Benchmark for Pr3Si2S8Br (C2/c)

### Density
| source | value | notes |
|---|---|---|
| r2SCAN+rVV10 | 4.1 g/cm³ | calculated |
| DFT-r2SCAN | 4.02 g/cm³ | calculated |
| experiment | 4.168 g/cm³ | single crystal, X-ray density |

### Volume
| source | value | notes |
|---|---|---|
| r2SCAN+rVV10 | 23.59 Å³/atom | calculated |
| DFT-r2SCAN | 23.98 Å³/atom | calculated |
| experiment | 23.20 Å³/atom | diffraction |